First-principles data

Calculations on hexagonal SnSTe (space group P6<sub>3</sub>mc, no. 186) (+2% uniaxial strain along [1-100], other dimensions held) with r²SCAN+D3(BJ) yield an avg. NN distance r<sub>NN</sub> of 2.735 angstrom, a shortest Te nearest-neighbour distance of 2.891 angstrom and a longest Te bond length in the first coordination shell of 2.892 angstrom. Measurements on NiB (Cmcm) find a volume of 8.02 Å³/atom (diffraction). With DFT-LDA, we obtain for NiB (space group Cmcm) an atomic volume of 8 Å³ per atom. With HSE06 hybrid DFT, we obtain for Mg2ZnO3 (space group P21/m) an atomic volume of 9 Å³ per atom. Calculations on monoclinic Na<sub>3</sub>In<sub>3</sub>Se<sub>2</sub>S<sub>4</sub> (space group C2/m, no. 12) with r²SCAN+rVV10 yield a calculated bandgap of 2.2 eV. Calculations on tetragonal SrCa<sub>2</sub>Ga (space group P4/mmm, no. 123) with DFT (PBEsol) yield a basal-plane resistivity scaling figure of merit (ρ<sub>0λ</sub>) of 19.03 10⁻¹⁶ Ω m², a ρλ product along [001] of 13.81 10⁻¹⁶ Ω m², a ν (Hill average) of 0.236, a polycrystalline longitudinal sound velocity of 3.799 km s⁻¹, an aggregate shear-wave velocity V<sub>S</sub> of 2.234 km s⁻¹ and a Debye temperature (elastic) of 227.1 K. With r²SCAN+D3(BJ), we obtain for triclinic Cs<sub>3</sub>KH<sub>4</sub>O<sub>4</sub> (space group P1, no. 1) (remark: doubtful: it includes the strain energy of another functional's geometry) an E<sub>form</sub> of -1.4 eV/atom. As measured, unstrained ZnS (8-layer polytype, P63mc) has a volume of 19.71 Å³/atom (diffraction). Calculations on 8H-ZnS (space group P63mc) (+1.6% biaxial strain in the (11-20) plane) with DFT (PBEsol) yield an atomic volume of 20 Å³ per atom. With PET-MAD-S 1.6+D3(BJ) (machine-learned potential), we obtain for trigonal Li<sub>2</sub>TiN<sub>2</sub> (space group P-3m1, no. 164) (-1.2% uniaxial strain along [1-100]) a strain energy of 1.460 meV atom⁻¹ and an axial stress under uniaxial loading (tensile positive) of -4.483 GPa. With HSE06 hybrid DFT, we obtain for hexagonal ScAlSi (space group P-62m, no. 189) a density of states N(E) averaged over approximately E<sub>F</sub> ± 0.2 eV of 0.339 states/eV per atom. With HSE06+D3(BJ), we obtain for Ga2SnSi3O11 (space group P1) a lowest Γ-point phonon frequency excluding acoustic modes (imaginary reported as negative) of 62.62 cm^-1. As measured, unstrained NbSi2 (P6222) has a volume of 14.60 Å³/atom (diffraction). Calculations on orthorhombic niobium disilicide (NbSi<sub>2</sub>) (space group Cmcm, no. 63) (+2.4% biaxial strain in the (001) plane) with MACE-MPA-0 (machine-learned potential) yield an atomic volume of 15 Å³ per atom. Calculations on tetragonal LaRuSi (space group P4/nmm, no. 129) with DFT (PBEsol) yield a second-order elastic constant C<sub>33</sub> of 86.39 GPa, a second-order elastic constant C<sub>44</sub> of 22.50 GPa, a ν (Hill average) of 0.273, a polycrystalline longitudinal sound velocity of 4.373 km s⁻¹, an aggregate shear-wave velocity V<sub>S</sub> of 2.445 km s⁻¹ and a Debye temperature (elastic) of 294.9 K.